DFT results

According to PET-OMat-S (machine-learned potential), Mo5Ti3 [P4/mmm, No. 123] (+1.2% isotropic strain within the (110) plane) has a volume of 16 Å³/atom. According to r2SCAN+SOC, A15 V3Sn [Pm-3n] (-3.6% uniaxial strain along [111]) has a volume of 15 Å³/atom. As measured, unstrained V3Sn (Pm-3n) has a volume of 15.39 Å³/atom (diffraction). At the MACE-MPA-0 (machine-learned potential) level, Sr2NiAuAl4 [Amm2] (-1% biaxial strain in the (001) plane) shows a volume of 22 Å³/atom. According to r2SCAN, WSr3S6 [C2/m, No. 12] has a volume of 26 Å³/atom. At the PET-MAD-S 1.6 (machine-learned potential) level, AgAu5In4Sb4 [P-1] (at 1.5 GPa) shows a volume of 24 Å³/atom. At the HSE06+D3 level, C2H6Cl5TaTe [Cmc2_1, No. 36] shows a volume of 19 Å³/atom. Measurements on C2H6Cl5TaTe (Cmc21) find a volume of 17.25 Å³/atom (100 K, diffraction). At the HSE06+D3 level, C2H8MgN2O4S2 [P21/c] (at 2 GPa) shows a volume of 11 Å³/atom. In experiments on C2H8MgN2O4S2 (P21/c) at ambient pressure, the volume is 12.83 Å³/atom (diffraction). At the rVV10 level, C18H4Cl4As4S4 [P-1, No. 2] (uniaxial strain ε = -3% along [001]) shows a volume of 16 Å³/atom.